* PdGeSe<sub>3</sub> (C2/m), aluminum on the germanium site, 1 in 6: r2SCAN+rVV10 calculated largest energy gap near the Fermi level 0.905 eV, calculated HOMO-LUMO energy gap ΔE<sub>HL</sub> 0.000 eV
* M-YTaO4 (C2/c), Bi substituting for Y, 1 in 8: r2SCANh calculated largest energy gap near the Fermi level 4.969 eV, calculated HOMO-LUMO energy gap ΔE<sub>HL</sub> 4.969 eV [expt.: undoped YTaO4 (C2/c): band gap = 5.0 eV (transmittance)]
* cubic GaP: PBE0 calculated largest energy gap near the Fermi level 3.068 eV, calculated HOMO-LUMO energy gap ΔE<sub>HL</sub> 3.068 eV [expt.: band gap = 2.26 eV (300 K)]
* SnGa<sub>2</sub>O<sub>4</sub> (Ama2), neutral tin-site vacancy, 42-atom cell: HSE calculated largest energy gap near the Fermi level 1.925 eV, calculated HOMO-LUMO energy gap ΔE<sub>HL</sub> 1.925 eV
* ZrNbO<sub>4</sub> (C2/m), neutral zirconium antisite on the niobium site, 36-atom cell: TM calculated largest energy gap near the Fermi level 2.543 eV, calculated HOMO-LUMO energy gap ΔE<sub>HL</sub> 0.000 eV
* LiScIrSb (F-43m): GLLB-SC calculated largest energy gap near the Fermi level 1.134 eV, calculated HOMO-LUMO energy gap ΔE<sub>HL</sub> 1.134 eV
* high-pressure clinoenstatite (MgSiO<sub>3</sub>), chromium on the silicon site, 1 in 8: HSE calculated largest energy gap near the Fermi level 4.019 eV, calculated HOMO-LUMO energy gap ΔE<sub>HL</sub> 4.019 eV, total magnetic moment per cell 2 Bohr magnetons [expt.: undoped MgSiO3 (enstatite, Pbca): band gap = 8.8 eV (300 K, normal-incidence specular reflectance)]
* BiIn<sub>2</sub>SbTe<sub>6</sub> (Cm), sulfur on the tellurium site (site 6 of 6), 1 in 18: r2SCAN+D3(BJ) calculated largest energy gap near the Fermi level 0.213 eV, calculated HOMO-LUMO energy gap ΔE<sub>HL</sub> 0.213 eV
* WO<sub>3</sub> (P-42<sub>1</sub>m), tellurium on the tungsten site, 1 in 8: HSE calculated largest energy gap near the Fermi level 2.894 eV, calculated HOMO-LUMO energy gap ΔE<sub>HL</sub> 2.894 eV [expt.: undoped WO3 (P21/c): band gap = 2.72 eV]
* α-PbO2-type MnF<sub>2</sub>, neutral fluorine-site vacancy, 24-atom cell: DFT-LDA calculated largest energy gap near the Fermi level 0.714 eV, calculated HOMO-LUMO energy gap ΔE<sub>HL</sub> 0.000 eV [expt.: undoped MnF2 (rutile, P42/mnm): band gap = 9.0 eV]
* Ga<sub>4</sub>Al<sub>2</sub>AsSb<sub>5</sub> (P1), indium on the gallium site (next to 4 Sb), 1 in 12: HSE calculated largest energy gap near the Fermi level 1.047 eV, calculated HOMO-LUMO energy gap ΔE<sub>HL</sub> 1.047 eV
* AgInTe2 (I-42d), Bi substituting for Ag, 1 in 8: N12 calculated largest energy gap near the Fermi level 0.328 eV, calculated HOMO-LUMO energy gap ΔE<sub>HL</sub> 0.000 eV [expt.: undoped AgInTe2 (chalcopyrite, I-42d): band gap = 0.97 eV (300 K)]